First-principles data

crystal  symmetry  system  theory  remark  result  lab value
Na2LiTlCl6  R3  neutral Na on the Tl site (NaTl), 40-atom cell  DD-r²SCANH  doubtful  calculated largest gap near EF 3.901 eV  -
GaAl4N2As3  R3m  (11-20) surface, 7.3 Å film  r2SCAN meta-GGA  doubtful: the cells may differ in a second way, such as a distortion that only some of them made, so their differences needn't come from the stated change  γ_surf 0.12 J m⁻²  -
Ti3Pd4In2 (10-10) surface  P-3m1  7.7 Å film  LDA+SOC  -  work function 4.54 eV  -
zircon-type yttrium vanadate  -  Ce dopant on an Y site (Ce(Y)), 1 in 6  r2SCAN meta-GGA  -  M_tot per cell 0.928 μ_B; largest on-site spin moment 0.781 μ_B  -
germanium disulphide (GeS2)  P42/nmc  C dopant on a S site (CS), 1 in 16  SCAN+rVV10  -  M_tot per cell 2 μ_B; largest on-site spin moment 0.868 μ_B  -
Ga6Al2N5P3  Cm  Sn dopant on a P site (SnP) (site 3 of 3), 1 in 6  r2SCAN meta-GGA  doubtful: the k-mesh, or the interpolation on it, may be too coarse  average DOS within approximately ±0.4 eV of the Fermi level 0.063 states/eV per atom  -
Fe3Co4  -  (001) film, about 10 Å thick ({100} on the underlying cubic axes)  r2SCAN meta-GGA  -  average DOS within approximately ±0.2 eV of the Fermi level 0.459 states/eV per atom; degree of spin polarisation around EF -38.67 %; largest on-site spin moment 2.991 μ_B  -
AgSn4Se5 (110) surface  I4/m  19.6 Å film  HSE06 hybrid DFT  -  work function 4.77 eV  -
chalcopyrite cadmium germanium diarsenide  I-42d  Cr dopant on a Ge site (CrGe), 12.5% Cr  r2SCAN meta-GGA  -  calculated largest gap near EF 0.351 eV; calculated HOMO-LUMO gap 0.351 eV  undoped CdGeAs2 (I-42d): band gap 0.57 eV
ScCo2 (10-10) surface  P63/mmc  4.1 Å film  r²SCAN+rVV10  -  work function 3.17 eV  -
Co3Ru3Ni2Cu6  Amm2  -  r2SCAN meta-GGA  doubtful: it relaxed to a cell whose proportions differ from the given one's by over 8%  net spin moment 0.83 μB per atom  -
Mg14NiSn  Amm2  neutral Mg monovacancy (VMg) (site 2 of 7), 32-atom cell  r2SCAN meta-GGA  -  average outward relaxation of the first-neighbor shell around the defect -0.027 angstrom; largest displacement magnitude among host-lattice atoms 0.102 angstrom  -